Calculated properties

According to DFT-PBEsol, orthorhombic Ba2Sc2O5 (space group Pbam) (at a pressure of 2 GPa) has a mean atomic volume of 15 A^3/atom. According to evGW@r2SCAN, orthorhombic CaPb2Hf3O9 (space group Cmmm) (at a pressure of 4.5 GPa) has a calculated VBM–CBM gap of 3.9 eV. According to PET-OMAD-S (machine-learned potential), orthorhombic CoIn2 (space group Cmc2_1) (at a pressure of 7.5 GPa) has an enthalpy with the Fddd phase taken as zero of 157.5 meV per atom. According to MACE-MPA-0 (machine-learned potential), ScCdIn2 (space group P4/mmm) has a modulus of rigidity (Hill average) of 28.10 GPa, an E_VRH of 72.52 GPa, an elastic modulus C11 of 84.55 GPa, an elastic modulus C12 of 38.27 GPa, an elastic modulus C13 of 45.98 GPa and an elastic modulus C33 of 91.76 GPa. According to PBEsol+U, rhombohedral CaWO4 (space group R-3m) has a mean atomic volume of 11 A^3/atom. When CaWO4 (I41/a) is measured, the volume is 13.02 Å³/atom (298 K, diffraction). According to PET-OMat-S (machine-learned potential), orthorhombic Mn4Fe2AlGa (space group Pmmm) has an E_form of -0.1 eV/atom. At the rigid-ion Morse (force field) level, tetragonal GeO2 shows a modulus of rigidity (Hill average) of 164.3 GPa, an E_VRH of 412.6 GPa, an elastic modulus C11 of 435.2 GPa, an elastic modulus C12 of 184.1 GPa, an elastic modulus C13 of 184.5 GPa and an elastic modulus C33 of 576.9 GPa. As measured, it has a shear modulus of 150.8 GPa (rutile structure, 298 K, isotropic average), a Young's modulus of 378 GPa (tetragonal, isotropic average), a C11 of 337.2 GPa (rutile structure, 298 K), a C12 of 188.2 GPa (rutile structure, 298 K), a C13 of 187.4 GPa (single crystal, ultrasonics) and a C33 of 599.4 GPa (rutile structure, 298 K). According to DFT (r2SCAN), RhGa (space group P213) (-2% biaxial strain in the (001) plane) has a mean atomic volume of 14 A^3/atom. When unstrained RhGa (Pm-3m) is measured, the volume is 13.55 Å³/atom (diffraction). According to hybrid DFT (HSE06), delta′-NbN has a density of states within about 0.2 eV of the Fermi energy of 0.137 states/eV per atom. According to PBEsol+SOC, Co7Au2 (space group P-31m) has a magnetic moment per atom of 1.3 μB per atom. According to EAM (force field), hexagonal MoAl3 (space group P6_3/mmc) has a mean atomic volume of 17 A^3/atom. In experiments on MoAl3 (Cm), the volume is 15.11 Å³/atom (diffraction). According to rVV10, HgGeTe (space group P3m1) has a mean atomic volume of 30 A^3/atom. According to hybrid DFT (HSE06), hexagonal CuCN2 (space group P6_3/mmc) has a density of states within about 0.2 eV of the Fermi energy of 0.476 states/eV per atom. At the vdW-DF level, rhombohedral SrCaIrRh3 (space group R3m) (+2% biaxial strain parallel to (11-20)) shows a calculated VBM–CBM gap of 0.0 eV. According to BEEF-vdW, hexagonal Rh4Co5Ni (space group P-6m2) has a density of states within about 0.2 eV of the Fermi energy of 1.250 states/eV per atom, a near-E_F spin polarization of -14.61 % and a maximum atom-resolved spin moment of 1.779 μ_B. At the AM05 level, triclinic NbV3O10 (space group P1) shows a calculated VBM–CBM gap of 1.4 eV.